Simulation summary

HISS run on cubic CaZrO3 (space group Pm-3m) finished: theoretical energy band gap = 5.77 eV
r²SCAN+SOC run on Ti4NbC4 (titanium niobium carbide) (space group I4/m) finished: volume = 11.5 Å³/atom
r²SCAN+D3(BJ) run on Sr2SeH2 (space group I4/mmm) finished: total (electronic + ionic) dielectric constant = 11.6
r²SCAN run on K2SnGeBr6 (space group R3) (remark: doubtful: this method may have relaxed the cell to another structure than the given one) finished: volume = 38.0 Å³/atom
evGW@r²SCAN run on In2GaAl2N5 (indium gallium aluminum nitride) (space group Imm2) finished: theoretical energy band gap = 2.35 eV
PET-OMat-S (machine-learned potential) run on Y6TeS12 (space group R-3) finished: compression modulus = 61 GPa
HSE12s run on PtAl4Ga intermetallic (space group P4/mmm) finished: compression modulus = 103 GPa
PBEsol run on Pt7Ag (space group Fm-3m) finished: volume = 15.1 Å³/atom
PBEsol+DMFT run on TaNbC2 (space group Pmmn) finished: maximum dynamically screened moment of a d shell in the paramagnetic state = 0.039 μ_B, maximum instantaneous local moment of a d shell = 1.655 μ_B, mass enhancement m*/m = 1.034
r²SCAN run on antifluorite Be2Si finished: D(E) averaged from about 0.2 eV below to about 0.2 eV above E_F = 0.127 states/eV per atom
mBEEF run on Ru2Si (ruthenium silicide) (space group P-62m), using the Pd2Si cell parameters finished: net magnetization = 0.26 μB/atom
LDA run on Ba3Lu2Se6 (space group I4/mmm) finished: electron effective mass = 0.79 m₀
HSE06 run on AlBP2 (space group P-4m2), +0.5% biaxial strain parallel to (001) finished: theoretical energy band gap = 1.48 eV
MACE-MPA-0 (machine-learned potential) run on SrY2P (space group R-3m) finished: formation energy per atom = -0.72 eV per atom
PBEsol run on Sc3Se2S2 (space group C2/m) finished: compression modulus = 67 GPa
rVV10 run on V3IrPt2 (space group C2/m) (remark: doubtful: it includes the strain energy of another functional's geometry) finished: formation energy per atom = -0.50 eV per atom
r²SCAN run on Sn4CdS3Se2 (space group I4mm) finished: D(E) averaged from about 0.2 eV below to about 0.2 eV above E_F = 0.026 states/eV per atom
PBEsol run on Y4AgAl3 intermetallic (space group I4/mmm) finished: compression modulus = 70 GPa
MS2 run on Ba2SrInN (barium strontium indium nitride) (space group P4/mmm) (remark: doubtful: it includes the strain energy of another functional's geometry) finished: formation energy per atom = -0.42 eV per atom
PBEsol run on HgSb2 (space group P-3m1) finished: D(E) averaged from about 0.4 eV below to about 0.4 eV above E_F = 0.351 states/eV per atom
rVV10 run on Sn2TeSe5S (space group Cm) finished: compression modulus = 32 GPa
HSE06 run on Zn2Pb2Bi3As (space group C2) (remark: without LO-TO splitting) finished: maximum zone-center phonon frequency (no LO-TO splitting) = 225 cm-1
PBEsol run on ZrTaZn intermetallic (space group Imma) finished: compression modulus = 136 GPa
TPSS run on Ge2SiC (space group P-4m2), pressure: 12 GPa finished: volume = 15.4 Å³/atom
r²SCAN run on SnGe (space group Pmna), +2% uniaxial strain along [010] finished: D(E) averaged from about 0.2 eV below to about 0.2 eV above E_F = 0.075 states/eV per atom, strain-induced change in total energy = 3.015 meV/atom, stress along the uniaxial loading direction (positive for tension) = 1.645 GPa
r²SCAN run on InAlPAs (space group Pmm2), +0.75% uniaxial strain along [001] finished: strain-induced change in total energy = 0.289 meV/atom, stress along the uniaxial loading direction (positive for tension) = 0.515 GPa
PBEsol run on pyrite-type SiN2, under uniaxial strain of +2% in the [111] direction finished: total (electronic + ionic) dielectric constant = 11.4
PBEsol run on Ta2NbWO6 (space group R3) finished: formation energy per atom = -2.05 eV per atom
r²SCAN run on Ca2MgBiAs (calcium magnesium bismuth arsenide) (space group Cmc21) finished: θ_D from elastic constants = 268.0 K
AM05 run on zircon-type lutetium orthovanadate (space group I41/amd) finished: theoretical energy band gap = 2.90 eV [experimental value: band gap 3.87 eV (luminescence excitation spectra)]
rev-vdW-DF2 run on arsenic triselenide (As2Se3) (space group P-3m1) finished: theoretical energy band gap = 0.40 eV [experimental value: As2Se3 (amorphous): optical gap 1.8 eV (bulk glass)]
r²SCAN run on ScLa2Ga3 (space group P4/mmm) finished: volume = 23.9 Å³/atom